Computed values

rev-vdW-DF2 gives ZrPt2Se3Te3 (Cm) a density of states within about 0.4 eV of the Fermi energy of 0.271 states/eV per atom.
PBE0@PBE gives the Ba2RbPCl2(11-20) surface (P-6m2, No. 187) (8.9 Å film) an ionisation energy of 3.50 eV.
HSE06@PBE predicts that ZrSiC2 (P6_3mc, No. 186) has a calculated band gap of 1.60 eV.
HSE06@PBE predicts that a neutral S interstitial in SbSI (Pnma) (24-atom cell) has a calculated largest E_g near the Fermi energy of 1.694 eV and a calculated HOMO-LUMO energy gap ΔE_HL of 1.694 eV. When undoped SbSI (Pnma) is measured, the band gap is 1.88 eV.